Simulation summary

Ca2 Mn1 O4 (I4/mmm); r2SCAN (remark: not the ground state); formation enthalpy -2.83 eV per atom
C1 N2 Ni1 (Cmcm); HSEsol; computed Eg 2.99 eV
Pb1 Sb1 Ti4 (P-6m2); SevenNet-l3i5 (machine-learned potential); C11 63.04 GPa; C12 176.1 GPa; C13 37.25 GPa; C33 225.2 GPa; C44 -29.24 GPa
B4 La1 Nb1 (P6/mmm); PBEsol; C33 407.6 GPa; C44 203.2 GPa; Voigt-Reuss-Hill Poisson ratio ν_VRH 0.129; isotropic aggregate VP 8.287 km/s; shear sound speed (polycrystalline) 5.411 km/s; θD from elastic constants 795.1 K
Fe2 Mn2 Pt3 (C2/m); PBEsol (remark: not the ground state); ρ 14.04 g/cm^3; average distance from each atom to its closest neighbor 2.570 angstrom; unit-cell edge length a 9.158 angstrom; cell length b 2.757 angstrom; c-axis lattice parameter 7.570 angstrom; β (conventional cell) 92.99 °
Ga1 Ru2 Zn1 (I4/mmm), in the Fe2ZnGa lattice; PBEsol; average distance from each atom to its closest neighbor 2.504 angstrom; mean Ru-site bond distance (CN = 12) 2.596 angstrom
Cl1 Li1 O2 (P42/ncm); BEEF-vdW (remark: doubtful: it relaxed to a cell whose proportions differ from the given one's by over 8%); mean atomic volume 15.7 Å3/atom [experiment: volume 14.35 Å³/atom (293 K, diffraction)]
S1 Se9 Sn3 Zr2 (P3m1), +3% [11-20] uniaxial strain, lateral dimensions fixed; HSE06+D3; computed minimum vertical band gap 1.657 eV; strain energy Es 7.530 meV per atom; uniaxial stress (tension positive) 3.017 GPa
Cu1 Fe1 Si1 (Cmcm), under 4 GPa pressure; HISS; computed Eg 0.00 eV
W3In (P4/mmm); PBEsol (remark: doubtful); mean Fermi speed 4.239 10⁵ m/s
As1 Bi1 Y2 (P4/mmm); HSE03; computed Eg 0.00 eV
C4H12Br4FeP (F-43m); TASK; max. atomic spin moment ms 3.990 μ_B